Simulation summary

We ran DFT-LDA on In2Fe2CSe (P4mm, #99) (+1.6% biaxial strain in the (001) plane, other dimensions held) and found that its N(E) within ~0.2 eV of EF is 0.527 states/eV per atom. When Zr4GeSb7 (Pm) is calculated with DFT-LDA (remark: doubtful: it includes the strain energy of another functional's geometry), the heat of formation is -0.6 eV per atom. When Cs2YAsSe (P-6m2) (+2% biaxial strain in the (0001) plane, other dimensions held) is calculated with PBE0 (remark: doubtful: the step to a band edge, which was taken from another method's bands, may not hold here), the calculated minimum direct energy gap is 1.199 eV. When CoNiF4 (Cmmm, #65) is calculated with DFT (PBE), the heat of formation is -1.7 eV per atom. We ran PBEsol+U on MnZnSe2 (Cm) and found that its largest on-site spin moment is 4.463 μB. We ran DFT (r2SCAN) on PbHgS2 (P-4m2, #115) and found that its heat of formation is -0.3 eV per atom. When PdSb2 (palladium diantimonide) (C2/c, #15) (-3.6% biaxial strain in the (001) plane) is calculated with DFT (PBEsol), the volume is 24 A^3/atom. Experiment gives unstrained PdSb2 (Pa-3) a volume of 22.51 Å³/atom (diffraction). We ran PBE+U on K2Fe2As2O9 (P-1) and found that its unit-cell parameter a is 5.175 Å, its b is 7.565 Å and its length of lattice vector c is 7.679 Å. When NaSbO3 (sodium antimonate) (P4/mbm, #127) is calculated with MACE-MPA-0 (machine-learned potential) (remark: without LO-TO splitting), the highest Γ-point phonon frequency is 749 cm⁻¹. When Cd4Se3Te (P3m1, #156) (-3% uniaxial strain along [0001]) is calculated with DFT (PBEsol) (remark: without LO-TO splitting), the highest Γ-point phonon frequency is 195 cm⁻¹. We ran DFT-LDA on an ultrathin sheet of Bi3Se4 and found that its unit-cell parameter a is 4.252 Å, its mean nearest-neighbour distance is 2.874 Å and its height difference Δz between the highest and lowest atoms is 9.887 Å. When Li2TaNbO6 (R-3, #148) is calculated with DFT (PBEsol), the calculated minimum direct energy gap is 2.972 eV.